First-principles data

When Sn₂RbCsBr₆ in P4/mmm (biaxial ε∥ = +2%, (100) plane) is calculated with HSE06@PBE, the calculated VBM–CBM gap is 1.08 eV. Experiment gives unstrained SnS2 (P-3m1) a highest zone-centre phonon of 339 cm⁻¹ (single crystal, room-temperature far-infrared reflectivity). When tin(IV) sulfide (SnS₂) in Fd-3m (-1% axial strain in the [110] direction) is calculated with PBEsol (remark: without LO-TO splitting), the ω_max(Γ) is 318 cm⁻¹. When BaSrTi2O6 in Cm is calculated with WC, the electron effective mass is 0.68 m₀. We ran PBEsol on AlInPAs in R3m (biaxial ε∥ = -1.5%, (0001) plane) and found that its hole eff. mass (directional harmonic avg.) is 0.160 m₀, its E(ε) − E(0) is 4.987 meV/atom and its half-trace of the in-plane stress tensor (compression negative) is -2.238 GPa. When AgNa₂I₃ in P-3m1 is calculated with r²SCAN (remark: without LO-TO splitting), the ω_max(Γ) is 176 cm⁻¹. We ran PBEsol+D3(BJ) on elpasolite cesium lithium lanthanum chloride and found that its cell volume per atom is 28.2 Å3/atom. When ordered W₀.₇₅Mo₀.₂₅O₃ in I4mm (P = 12 GPa) is calculated with AM05, the calculated VBM–CBM gap is 0.41 eV. When MoTaS₃Se in P3m1 is calculated with vdW-DF-cx, the density of states N(E) averaged over approximately EF ± 0.2 eV is 0.414 states/eV per atom.